crystal & space group & system & theory & remark & volume [Å³ per atom] & measured \\
\hline
Ta$_2$CrRu & P4/mmm & - & vdW-DF & - & 16 & - \\
MnFe2SiGe & P2/m & - & PBEsol & - & 12 & - \\
Ti$_4$Se$_3$S & C2 & - & r2SCAN & - & 17 & - \\
InAl11O17 & P63/mmc & -1% biaxial strain in the (10-10) plane & PBEsol & - & 11 & - \\
cubic CaNbO$_3$ & - & - & HSE06 & - & 13 & - \\
Mn3FeCo2Ni6 & Pmm2 & - & MACE-MPA-0 (machine-learned potential) & - & 12 & - \\
CsAgBr$_2$ & P4/nmm & - & PBEsol & - & 34 & CsAgBr2 (Cmcm): volume 33.86 Å³/atom (diffraction) \\
Li$_4$IrAuIn$_2$ & P-6m2 & - & r2SCAN & - & 18 & - \\
ScPdGa & Pnma & - & r2SCAN & - & 17 & - \\
TaC & P6$_3$/mmc & - & rev-vdW-DF2 & - & 13 & TaC (Fm-3m): volume 11.04 Å³/atom (diffraction) \\
Ag2HgSiSe3Te & Cm & - & r2SCAN & - & 27 & - \\
BaCuSi$_2$ & Cmcm & - & PET-OMat-S (machine-learned potential) & - & 21 & - \\
anti-NiAs-type NbN & - & -1.5% uniaxial deformation along [11-20] & r2SCAN & - & 11 & unstrained NbN (P63/mmc): volume 10.55 Å³/atom (diffraction) \\
LiAl2NbO6 & R3 & - & HSE06 & - & 9 & - \\
NiAg$_2$Cu$_4$ & R3m & pressurized to 5 GPa & r2SCAN & - & 13 & - \\
Cr3Ir & Pm-3n & -1.5% biaxial strain in the (001) plane & mBEEF & - & 12 & unstrained Cr3Ir (Pm-3n): volume 12.85 Å³/atom (diffraction) \\
CdI2-type NiO$_2$ & - & -1.5% uniaxial deformation along [0001] & rVV10 & doubtful: it relaxed to a cell whose proportions differ from the given one's by over 8% & 10 & - \\
BaZn$_2$Bi$_2$ & I4/mmm & +1% uniaxial deformation along [110] & MACE-MPA-0 (machine-learned potential) & - & 29 & - \\
Mg$_2$CdGeS$_4$ & Cm & (001) in-plane biaxial strain of +3% & r2SCAN+rVV10 & - & 20 & - \\
PbGeSi & P-3m1 & - & HISS & - & 26 & - \\
SnSeO & P3$_1$ & (0001) in-plane biaxial strain of -1% & r2SCAN & - & 25 & - \\
Sr$_2$MgSO$_6$ & Fm-3m & - & PBEsol & - & 11 & - \\
NbW$_4$ & I4/m & - & PET-OMat-S (machine-learned potential) & - & 17 & - \\
Hf$_2$Zr$_2$CN$_3$ & P3m1 & (0001) in-plane biaxial strain of +3% & MACE-MPA-0 (machine-learned potential) & - & 13 & - \\
Li3SbS3 & R-3 & +1% biaxial strain in the (0001) plane & PBEsol & - & 20 & - \\
YLuN$_2$ & P-3m1 & pressurized to 16 GPa & r2SCAN & - & 13 & - \\
RhBiSe & P2$_1$3 & - & SevenNet-l3i5 (machine-learned potential) & - & 22 & - \\
BaYPdNiO5 & P4mm & at 2.5 GPa & r2SCAN & - & 13 & - \\
Cr$_7$Ge & Pm-3 & (111) in-plane biaxial strain of +2% & HSE06 & - & 12 & - \\
Mn2FeAl3 & P4/mmm & -1% biaxial strain in the (001) plane & PBEsol & - & 12 & - \\
LaZn$_2$In & Pmma & - & PET-OMat-S (machine-learned potential) & - & 23 & - \\
W$_4$Ru$_5$Al & P4/mmm & - & PET-OMat-S (machine-learned potential) & - & 15 & - \\